Calculated properties

Experimentally, Cs3Cu2I5 (Pnma) has an optical gap of 4.1 eV (300 K, lowest peak of the photoluminescence excitation spectrum).
Task: estimate the B3LYP result for cesium copper iodide (Cs3Cu2I5) (Pnma).
Answer: calculated E_gap 3.9 eV

As measured, BaAg2SnS4 (I222) has a volume of 24.78 Å³/atom (diffraction).
Q: What does DFT-LDA give for BaAg2SnS4 (I222)?
A: The average volume per atom is 23 Å³ per atom.

Q: What does HSE give for trirutile MgO6Ta2?
A: The high-frequency dielectric constant ε∞ is 4.36.

Task: estimate the DFT-LDA result for AsCs3Nb2Se11 (Cc).
Answer: ΔEf -0.8 eV per atom

Task: estimate the vdW-DF-cx result for iridium selenide (IrSe2) (Pnma).
Answer: ΔEf -0.3 eV per atom

Task: estimate the r²SCAN result for potassium ytterbium tungsten oxide (KYbW2O8) (C2/c) (remark: in its own antiferromagnetic order).
Answer: total magnetic moment per atom 0.0 μ_B/atom

In experiments on AgI (F-43m), the band gap is 2.8 eV (zincblende).
Task: estimate the BLYP result for gamma-AgI.
Answer: calculated E_gap 1.3 eV

Task: estimate the HSE result for intermetallic ScOs2 (P6_3/mmc).
Answer: average volume per atom 16 Å³ per atom

Q: What does B3LYP give for tetragonal CsAuCl3 perovskite (I4/mmm)?
A: The calculated E_gap is 2.2 eV.

Experimentally, BiIO4 (Pca21) has an optical gap of 3.27 eV (indirect, hydrothermal photocatalyst powder, UV-vis diffuse reflectance Tauc).
Q: What does r2SCANh give for BiIO4 (Pca2_1) (geometry from r2SCAN plus rVV10 nonlocal correlation)?
A: The calculated E_gap is 3.5 eV.

Q: What does r²SCAN give for cerium rhodium arsenide (CeRhAs) (Pnma)?
A: The calculated minimum direct energy gap is 0.07 eV.

When Cd3As2 (I41/acd) is measured, the formation enthalpy is -9.1 kcal/mol (tetragonal, 298 K).
Q: What does GGA-PBEsol give for Cd3As2 (I41/acd)?
A: The ΔEf is 0.0 eV per atom.

Task: estimate the r2SCAN+D4 result for CeCoIn5 (P4/mmm) (remark: in its own antiferromagnetic order).
Answer: total magnetic moment per atom 0.0 μ_B/atom

Measurements on LaSi2 (I41/amd) find a = 4.305, c = 13.84 Å.
Task: estimate the HSE06+D3 result for α-ThSi2-type LaSi2 (I41/amd).
Answer: unit-cell edge length a 4.314 angstrom and unit-cell edge length c 13.311 angstrom

Measurements on OsTi (Pm-3m) find a = 3.077 Å (B2).
Q: What does r2SCAN+rVV10 give for B2 OsTi (Pm-3m)?
A: The unit-cell edge length a is 3.073 angstrom.

Measurements on Na2O11Ta4 (R-3c) find a smallest direct gap of 4.5 eV (powder, UV-vis diffuse reflectance).
Task: estimate the BLYP result for natrotantite (Na2O11Ta4).
Answer: calculated minimum direct energy gap 3.53 eV

Q: What does r2SCAN0 give for Ba2O15P5Rb (Pc)?
A: The calculated minimum direct energy gap is 8.35 eV.

Measurements on B3NaO5 (P21/c) find a formation enthalpy of -2299.1 kJ/mol (monoclinic, 298 K).
Task: estimate the rVV10 result for B3NaO5 (P2_1/c).
Answer: ΔEf -2.5 eV per atom

When DyAs (Fm-3m) is measured, a = 5.78 Å (NaCl type).
Q: What does BEEF-vdW give for dysprosium arsenide (DyAs) (Fm-3m)?
A: The unit-cell edge length a is 5.833 angstrom.

Q: What does rev-vdW-DF2 give for rubidium copper vanadium sulfide (Rb2CuVS4) (Fddd)?
A: The ΔEf is -1.1 eV per atom.

When GaSb (F-43m) is measured, the longitudinal speed of sound is 4.26 km/s (298 K), the transverse speed of sound is 2.52 km/s and the Debye temperature is 266 K (referred to 0 K).
Task: estimate the DFT-LDA result for zinc-blende GaSb (F-43m).
Answer: longitudinal elastic wave velocity 4.17 km s⁻¹, shear wave velocity 2.41 km s⁻¹ and TD 261 K

Experiment gives EuGa2Se4 (Fddd) a volume of 26.18 Å³/atom (diffraction).
Q: What does vdW-DF2 give for europium gallium selenide (EuGa2Se4) (Fddd)?
A: The average volume per atom is 29 Å³ per atom.

Q: What does r2SCAN+D4 give for As2Na2OTi2 (I4/mmm)?
A: The spin magnetic moment of Ti is 0.48 Bohr magnetons.

In experiments on HoAu3 (Pmmn), a = 4.966, b = 6.06, c = 5.086 Å (diffraction, on the paper's own axes).
Q: What does vdW-DF-cx give for intermetallic HoAu3 (Pmmn)?
A: The unit-cell edge length a is 4.963 angstrom, the b lattice parameter is 6.027 angstrom and the unit-cell edge length c is 5.085 angstrom.

Task: estimate the revTPSS result for B2CNi2Y (I4/mmm).
Answer: ΔEf -0.5 eV per atom

When Rh2VSn (I4/mmm) is measured, the volume is 15.04 Å³/atom (diffraction).
Task: estimate the SCAN result for intermetallic Rh2VSn (I4/mmm).
Answer: average volume per atom 15 Å³ per atom

Experimentally, RbAuCl4 (C2/c) has a volume of 29.33 Å³/atom (diffraction).
Task: estimate the r2SCANh result for rubidium gold chloride (RbAuCl4) (C2/c).
Answer: average volume per atom 30 Å³ per atom

In the lab, Mo (Im-3m) shows a cohesive energy of 6.83 eV per atom (sublimation energy).
Task: estimate the r²SCAN result for Mo (Im-3m).
Answer: cohesion energy 5.63 eV per atom

When MoBr3 (Pmmn) is measured, a = 6.077, b = 11.442, c = 6.605 Å (298 K, diffraction, on the paper's own axes).
Q: What does GGA-PBE give for molybdenum bromide (MoBr3) (Pmmn)?
A: The unit-cell edge length a is 6.128 angstrom, the b lattice parameter is 12.925 angstrom and the unit-cell edge length c is 7.538 angstrom.

Q: What does mTASK give for skutterudite RhSb3 (at the r2SCAN geometry)?
A: The calculated E_gap is 0.0 eV.

In experiments on AgTe (Pnma), a = 20.1, b = 8.882, c = 4.614 Å (diffraction, on the paper's own axes).
Q: What does optB86b-vdW give for AgTe (Pnma)?
A: The unit-cell edge length a is 19.959 angstrom, the b lattice parameter is 8.932 angstrom and the unit-cell edge length c is 4.630 angstrom.

Task: estimate the optB86b-vdW result for fluorite-type Cl2Sr (Fm-3m) (remark: without LO-TO splitting).
Answer: top zone-centre optical mode 185 cm⁻¹